First-principles data

YOs2 (Fd-3m) by PET-OMat-S (machine-learned potential) => vL (polycrystal) 4.116 km s⁻¹, transverse acoustic velocity vT in polycrystalline form 1.393 km s⁻¹, Debye temperature ΘD from the average sound velocity 179.3 K [lab value: YOs2 (hexagonal Laves C14, MgZn2-type, P63/mmc): Debye temperature 291 K (calorimetric, low-temperature heat capacity)]
LaPtSn (F-43m) by MACE-MPA-0 (machine-learned potential) => vL (polycrystal) 3.402 km s⁻¹, transverse acoustic velocity vT in polycrystalline form 1.552 km s⁻¹, Debye temperature ΘD from the average sound velocity 171.5 K
Sr2FeTaO6 (Fm-3m) by GGA-PBEsol (remark: doubtful: two programs disagree under PBEsol) => vL (polycrystal) 5.889 km s⁻¹, transverse acoustic velocity vT in polycrystalline form 3.228 km s⁻¹, Debye temperature ΘD from the average sound velocity 462.2 K
Sr4In6O12S (I-43m) by SevenNet-l3i5 (machine-learned potential) => vL (polycrystal) 4.283 km s⁻¹, transverse acoustic velocity vT in polycrystalline form 1.821 km s⁻¹, Debye temperature ΘD from the average sound velocity 214.9 K
Co3GaC (Pm-3m) by HSE06 => vL (polycrystal) 6.913 km s⁻¹, transverse acoustic velocity vT in polycrystalline form 3.580 km s⁻¹, Debye temperature ΘD from the average sound velocity 555.6 K
YSi3 (Pm-3m) by MACE-MPA-0 (machine-learned potential) => vL (polycrystal) 5.939 km s⁻¹, transverse acoustic velocity vT in polycrystalline form 2.613 km s⁻¹, Debye temperature ΘD from the average sound velocity 335.2 K
NiRu7 (Fm-3m) by GFN1-xTB (tight binding) => vL (polycrystal) 5.534 km s⁻¹, transverse acoustic velocity vT in polycrystalline form 3.241 km s⁻¹, Debye temperature ΘD from the average sound velocity 445.3 K
Ca8Pt (Fm-3m) by SG4 => vL (polycrystal) 3.707 km s⁻¹, transverse acoustic velocity vT in polycrystalline form 2.053 km s⁻¹, Debye temperature ΘD from the average sound velocity 202.2 K
FePdS2 (P-6m2), keeping the VPdS2 lattice by GGA-PBEsol => vL (polycrystal) 4.969 km s⁻¹, transverse acoustic velocity vT in polycrystalline form 2.676 km s⁻¹, Debye temperature ΘD from the average sound velocity 359.1 K
VTaFe4 (F-43m) by SevenNet-0 (machine-learned potential) => vL (polycrystal) 4.739 km s⁻¹, transverse acoustic velocity vT in polycrystalline form 2.365 km s⁻¹, Debye temperature ΘD from the average sound velocity 344.1 K
CuSnSb (F-43m) by GGA-PBEsol => vL (polycrystal) 3.573 km s⁻¹, transverse acoustic velocity vT in polycrystalline form 1.451 km s⁻¹, Debye temperature ΘD from the average sound velocity 173.2 K
NiFeCo6 (Cmmm) by GGA-PBEsol => vL (polycrystal) 6.366 km s⁻¹, transverse acoustic velocity vT in polycrystalline form 3.408 km s⁻¹, Debye temperature ΘD from the average sound velocity 517.3 K
Pd2NiIn (P4/mmm), keeping the Pd2AuIn lattice by GGA-PBEsol => vL (polycrystal) 3.918 km s⁻¹, transverse acoustic velocity vT in polycrystalline form 2.018 km s⁻¹, Debye temperature ΘD from the average sound velocity 265.7 K
UPd4Al (F-43m) by MACE-MPA-0 (machine-learned potential) => vL (polycrystal) 4.302 km s⁻¹, transverse acoustic velocity vT in polycrystalline form 1.913 km s⁻¹, Debye temperature ΘD from the average sound velocity 246.4 K
SrIrFe (Imma) by GGA-PBEsol => vL (polycrystal) 4.076 km s⁻¹, transverse acoustic velocity vT in polycrystalline form 2.094 km s⁻¹, Debye temperature ΘD from the average sound velocity 267.0 K
Co2NiPd (P21/m) by GGA-PBEsol => vL (polycrystal) 5.869 km s⁻¹, transverse acoustic velocity vT in polycrystalline form 3.095 km s⁻¹, Debye temperature ΘD from the average sound velocity 455.0 K